Calculated properties

1. Zr3VCN3 in Amm2, orthorhombic: MACE-MPA-0 (machine-learned potential) cell volume per atom 12 Å3/atom
2. tetragonal diplatinum silicide, (001) biaxial strain, ε = -0.5%: PBEsol cell volume per atom 15 Å3/atom [measured: unstrained Pt2Si (I4/mmm): volume 15.49 Å³/atom (diffraction)]
3. Si2GeSn in P3m1, -2.25% uniaxial strain along [1-100]: WC calculated electronic band gap 0.0 eV
4. Li2TaNbO6 in R3, rhombohedral, at a pressure of 8 GPa: PBEsol0 calculated electronic band gap 5.9 eV
5. CoCu in P-6m2: PBE density of electronic states g(E) within roughly 0.2 eV on either side of the Fermi level 0.980 states/eV per atom, mean Fermi velocity ⟨vF⟩ 3.198 10⁵ m/s, spin polarization P close to the Fermi level -65.00 %, maximum local spin moment 1.603 μB
6. VWSi4 in Cmmm, orthorhombic: r²SCAN+rVV10 calculated electronic band gap 0.0 eV
7. SiGe in P-6m2, hexagonal, +2.4% biaxial (10-10) strain at constant perpendicular cell length: CHGNet 0.3.0 (machine-learned potential) (remark: without LO-TO splitting) top zone-centre optical mode 347 cm-1 [measured: Si0.5Ge0.5 (diamond-type random alloy, Fd-3m): highest zone-centre phonon 490 cm⁻¹ (film, 300 K, Raman scattering)]
8. HfSnS2Se2 in P3m1, at 1 GPa: PBE+D3(BJ) (V − V0)/V0 -2.873 %